DFT results

Calculations on the Hf-In compound HfIn$_{2}$ in P4/mmm with GGA-PBEsol yield a D(E) averaged from about 0.2 eV below to about 0.2 eV above E$_{F}$ of 0.690 states/eV per atom, an average Fermi velocity of 5.350 10⁵ m/s, a Hill shear modulus of 28.45 GPa, an E$_{Hill}$ of 76.31 GPa, a stiffness matrix element C11 of 129.1 GPa and a stiffness matrix element C12 of 34.43 GPa.
With PBEsol+SOC, we obtain for triiron nitride in P6$_{3}$22 a D(E) averaged from about 0.2 eV below to about 0.2 eV above E$_{F}$ of 0.796 states/eV per atom, a maximum local spin moment of 2.070 μB and a largest absolute orbital contribution to an atom's magnetic moment of 0.044 μB. When Fe3N (P6322) is measured, the ordered moment is 2.2 μB (powder, for Fe, 4.2 K, time-of-flight neutron diffraction).